| formula | space group | case | method | remark | highest optical phonon frequency at Γ [1/cm] | experimental value |
|---|---|---|---|---|---|---|
| Sr<sub>3</sub>Ga<sub>3</sub>Ge<sub>2</sub>SbO<sub>14</sub> | P321, trigonal | - | SevenNet-l3i5 (machine-learned potential) | without LO-TO splitting | 770 | - |
| cubic CsPbCl3 | Pm-3m | - | SevenNet-0 (machine-learned potential) | without LO-TO splitting | 105 | - |
| IrNi | Pm-3m, cubic | - | DFT (LDA) | without LO-TO splitting | 246 | - |
| Sr<sub>6</sub>AsN | C2/m, monoclinic | - | PET-MAD-S 1.6 (machine-learned potential) | without LO-TO splitting | 282 | - |
| Ga<sub>4</sub>NP<sub>2</sub>Bi | Pmm2, orthorhombic | - | DFT-PBEsol | without LO-TO splitting | 421 | - |
| NaBrCl<sub>2</sub> | P6<sub>3</sub>/mmc, hexagonal | - | PBEsol+D4 | without LO-TO splitting | 319 | - |
| YPt<sub>2</sub>Si<sub>2</sub> | I4/mmm, tetragonal | - | PET-OMat-S (machine-learned potential) | without LO-TO splitting | 443 | - |
| Hf<sub>3</sub>Pt<sub>2</sub> | P-3m1, trigonal | - | hybrid DFT (HSE06) | without LO-TO splitting | 143 | - |
| TiWS<sub>2</sub>Te<sub>2</sub> | P3m1, trigonal | - | rVV10 | without LO-TO splitting | 371 | - |
| MgHgZn<sub>2</sub>Se<sub>4</sub> | P-4m2, tetragonal | under biaxial strain of -4.5% in the (001) plane, other dimensions fixed | WC | without LO-TO splitting | 379 | - |
| Na2TlNbO4 | I-42m | -1% biaxial strain in the (001) plane | r²SCAN+D3(BJ) | without LO-TO splitting | 812 | - |
| Ti<sub>4</sub>MoCu<sub>3</sub> | P4mm, tetragonal | - | DFT-PBEsol | without LO-TO splitting | 285 | - |
| Hg2AgInSe4 | I-42m | - | PET-OMAD-S (machine-learned potential) | without LO-TO splitting | 198 | - |
| ScAlPAs | Cm, monoclinic | - | PET-OMat-S (machine-learned potential) | without LO-TO splitting | 380 | - |
| Ba2PtSe | P4/mmm | - | PET-MAD-S 1.6 (machine-learned potential) | without LO-TO splitting | 130 | - |
| Sc<sub>2</sub>MoO<sub>6</sub> | I-42m, tetragonal | - | PET-OMat-S (machine-learned potential) | without LO-TO splitting | 885 | - |
| AgSO<sub>4</sub> | P-1, triclinic | - | DFT (r2SCAN) | without LO-TO splitting | 1099 | AgSO4 (beta, monoclinic CuSO4-related, P21/c): highest zone-centre phonon 1184 cm⁻¹ (powder, Raman spectroscopy) |
| MoPt2 | Immm | +1.6% biaxial strain in the (100) plane, other dimensions held | DFT (r2SCAN) | without LO-TO splitting | 165 | - |
| TaSiC<sub>2</sub> | P6<sub>3</sub>mc, hexagonal | - | SevenNet-l3i5 (machine-learned potential) | without LO-TO splitting | 752 | - |
| PtTe | R-3m, rhombohedral | -1.2% uniaxial deformation along [1-100] | rev-vdW-DF2 | without LO-TO splitting | 172 | PtTe (R-3m): highest zone-centre phonon 185.1 cm⁻¹ (film, Raman) |
| Co<sub>2</sub>NiAl | P4/mmm, tetragonal | ε = -3% along [110], all other strain components zero | PET-OMat-S (machine-learned potential) | without LO-TO splitting | 381 | - |
| YMgZnAl | F-43m | at 1.5 GPa | DFT (r2SCAN) | without LO-TO splitting | 272 | - |
| NbW<sub>4</sub>Mo | C2/m, monoclinic | at 2 GPa | DFT (r2SCAN) | without LO-TO splitting | 275 | - |
| Sn<sub>6</sub>Si<sub>3</sub>Ge | R3m, rhombohedral | +1% uniaxial deformation along [11-20] | DFT (r2SCAN) | without LO-TO splitting | 361 | - |
| Al<sub>3</sub>InS<sub>6</sub> | R3, rhombohedral | at the lattice parameters of Sc<sub>3</sub>InS<sub>6</sub> | DFT-PBEsol | without LO-TO splitting | 317 | - |
| Zr<sub>2</sub>CN<sub>4</sub> | P-3m1, trigonal | - | PET-OMAD-S (machine-learned potential) | without LO-TO splitting | 2071 | - |
| Sb4S3SeTe2 | R3m | +5.4% shear strain between [11-20] and [1-100] | r²SCAN+D3(BJ) | without LO-TO splitting | 267 | - |
| Be2Mg2Se3Te | R3m | +2% uniaxial strain along [1-100], other dimensions held | DFT (r2SCAN) | without LO-TO splitting | 545 | - |
| MgZn<sub>6</sub>O<sub>7</sub> | R3m, rhombohedral | - | PET-OMat-S (machine-learned potential) | without LO-TO splitting | 577 | - |
| ZrAgZn<sub>2</sub> | Fm-3m, cubic | - | optB88-vdW | without LO-TO splitting | 215 | - |
| AlB2-type ScZn<sub>2</sub> | - | - | DFT (r2SCAN) | without LO-TO splitting | 225 | - |
| In3Al2As3Sb2 | R3m | - | PET-OMat-S (machine-learned potential) | without LO-TO splitting | 341 | - |